Benchmark for Heusler Co2VSn

### Volume
| source | value | notes |
|---|---|---|
| DFT (PBE) | 13.62 Å³/atom | calculated |
| DFT (r2SCAN) | 13.33 Å³/atom | calculated |
| PW91 | 13.65 Å³/atom | calculated |
| hybrid DFT (HSE06) | 13.48 Å³/atom | calculated |
| DFT (PBEsol) | 13.07 Å³/atom | calculated |
| MACE-MPA-0 (machine-learned potential) | 13.44 Å³/atom | calculated |
| SevenNet-0 (machine-learned potential) | 13.67 Å³/atom | calculated |
| PET-OMat-S (machine-learned potential) | 13.61 Å³/atom | calculated |
| lab | 13.37 Å³/atom | diffraction |
| lab | 13.46 Å³/atom | diffraction |

### Lattice constant a
| source | value | notes |
|---|---|---|
| DFT (PBE) | 6.018 Å | calculated |
| DFT (PBEsol) | 5.935 Å | calculated |
| lab | 5.96 Å | L2_1 Heusler |

### Net moment
| source | value | notes |
|---|---|---|
| hybrid DFT (HSE06) | 0.751 μB/atom | calculated |
| revPBE | 0.74 μB/atom | calculated |
| LDA (VWN) | 0.641 μB/atom | calculated |
| DFT (LDA) | 0.63 μB/atom | calculated |
| rSCAN | 0.75 μB/atom | calculated |
| RPBE | 0.75 μB/atom | calculated |
| SCAN | 0.75 μB/atom | calculated |
| r2SCAN+rVV10 | 0.75 μB/atom | calculated |
| PBEsol+SOC | 0.734 μB/atom | calculated |
| DFT (PBE) | 0.75 μB/atom | calculated |
| DFT (r2SCAN) | 0.75 μB/atom | calculated |
| PW91 | 0.741 μB/atom | calculated |
| DFT (PBEsol) | 0.736 μB/atom | calculated |
| WC | 0.735 μB/atom | calculated |
| lab | 0.3 μB | saturation moment per atom, L2_1 |
| lab | 0.302 μB | saturation moment per atom, L2_1 Heusler |